First-principles data

Calculations on the (10-10) Au2Cd3 surface [P-3m1, No. 164] with r2SCAN meta-GGA yield a work function of 4.03 eV.
With r2SCAN meta-GGA, we obtain for the (110) filled skutterudite LaRu4As12 surface [Im-3, No. 204] a surface energy of 1.28 J/m2.
With r2SCAN meta-GGA, we obtain for the (110) TmFeAl surface [Amm2, No. 38] a surface energy of 1.54 J/m2.
Calculations on Ca2Si5N8 [Cc, No. 9] with r2SCAN+rVV10 yield a volume of 11.9 Å³/atom.
With HSE06 hybrid DFT, we obtain for perovskite holmium scandium oxide (remark: 4f levels left out) a computed least direct gap of 6.40 eV and a computed band gap with spin-orbit coupling of 6.40 eV. When HoScO3 (Pnma) is measured, the band gap is 5.95 eV (film, ellipsometry).
Calculations on BaY2NiO5 [Immm, No. 71] with r2SCAN meta-GGA yield a volume of 13.6 Å³/atom. Measurements on it find a volume of 13.63 Å³/atom (294 K, diffraction).
Calculations on Ge2AsTe6 [C2/c, No. 15] with r2SCAN meta-GGA yield a shear modulus of 11 GPa and a Young's modulus of 30 GPa.
With r2SCAN meta-GGA, we obtain for Zr3TaZn8 [R3m, No. 160] a largest atomic moment of 0.73 μB, a magnetisation of 0.00 T, a size of the spin polarisation at Fermi level of 0.00 % and a lead of parallel spins over the best other order of -12 meV per magnetic atom.
Calculations on interstitial C in Zn2TaN3 [Cmc21] with the study of a defect (r2SCAN, against HSE06's band edges) yield a defect's formation energy in mid-gap, under the growth that favours it of 3.70 eV and an interstitial's formation energy in mid-gap, from its element of 3.70 eV.
Calculations on CuCdAlTe3 [I-42d, No. 122] with r2SCAN+rVV10 yield a volume of 29.4 Å³/atom.
Calculations on Tm4Pt3 [R-3, No. 148] with r2SCAN meta-GGA (remark: 4f moments left out) yield a net magnetic moment of 0.00 μB/atom.
Calculations on CeZr6O14 [Pmm2, No. 25] with r2SCAN+rVV10 yield an elongation of the equilibrium shape of 1.03, a flatness of the equilibrium shape of 1.062 and a sphericity of the equilibrium shape of 0.90.
With r2SCAN meta-GGA, we obtain for a neutral C vacancy in Zr4GaC3 [P63/mmc] a change of the net moment by a vacancy of 0.00 μB.
With HSE06 hybrid DFT, we obtain for CsKTe2 [P-62m, No. 189] a computed least direct gap of 1.58 eV and a computed band gap with spin-orbit coupling of 1.07 eV.
With r2SCAN meta-GGA, we obtain for arsenic(III) acetate (C6H9AsO6) [R3c, No. 161] a density of 1.76 g/cm³, an energy above competing phases of 139 meV/atom and a cohesive energy of 4.58 eV/atom.
With HSE06 hybrid DFT, we obtain for the neutral Te vacancy in copper indium ditelluride (CuInTe2) [I-42d, No. 122] (Te-rich) a formation energy of 2.20 eV.
With r2SCAN meta-GGA, we obtain for Pt2InBi [P-6m2] a formation energy of -0.46 eV/atom.
Calculations on N at an interstitial site in Ti5NbC4 [C2/m, No. 12] with r2SCAN meta-GGA yield a binding energy of one added N atom of 4.56 eV, a volume that one added N atom takes up of -0.5 Å³ and a change of the cell's net moment with one N atom added of -2.16 μB.
Calculations on delafossite CuScO2 [R-3m] with RPA on RPBE's orbitals, for r2SCAN's lowest face yield a surface energy by the RPA of 0.95 J/m².
With r2SCAN+U+rVV10, we obtain for gallium orthovanadate (GaVO4) [Cmcm, No. 63] a net magnetic moment of 0.00 μB/atom.
With r2SCAN meta-GGA, we obtain for Zr7RuPd16Ga8 [Fm-3m] a density of 9.58 g/cm³, an energy above competing phases of 122 meV/atom, a cohesive energy of 4.85 eV/atom and a states at Fermi level of 0.63 per eV per atom.
With evGW0 from r2SCAN, we obtain for TlCl2 [I4_1/a, No. 88] a least direct gap by evGW0 of 4.55 eV.
With DFT-LDA, we obtain for the (312) surface of Hf2Si [I4/mcm] a work function of 4.06 eV.
Calculations on CsTmW2O8 [P-3m1, No. 164] with HSE06 hybrid DFT (remark: 4f levels left out) yield a computed least direct gap of 6.38 eV and a computed band gap with spin-orbit coupling of 6.20 eV.
Calculations on HfTaMn [I4mm, No. 107] with r2SCAN meta-GGA yield a bulk modulus of 180 GPa.
With r2SCAN+rVV10, we obtain for InSn2Te3 [P-3m1, No. 164] a formation energy of -0.31 eV/atom.
With r2SCAN+U, we obtain for the (10-11) 9R-barium manganese trioxide surface [R-3m, No. 166] an adsorption energy of H on an anion of -1.27 eV.
With r2SCAN+rVV10, we obtain for the (20-21) SrIn3 surface [P6_3/mmc, No. 194] a surface energy of 0.70 J/m2.
Calculations on Tb2GeCl2 [P-3m1, No. 164] with r2SCAN+D4 (remark: 4f moments left out) yield a net magnetic moment of 0.00 μB/atom.
With r2SCAN meta-GGA, we obtain for the neutral O vacancy in HfTi2O6 [Pbcn, No. 60] (O-rich) a formation energy of 5.77 eV.
Calculations on GdCd3 [P6_3/mmc, No. 194] with r2SCAN meta-GGA yield a mean energy of a set of vacancies of 1.10 eV.
With r2SCAN meta-GGA, we obtain for the (100) Nb3Ru5B2 surface [P4/mbm, No. 127] an adsorption energy of whole H2O in r2SCAN of -1.06 eV.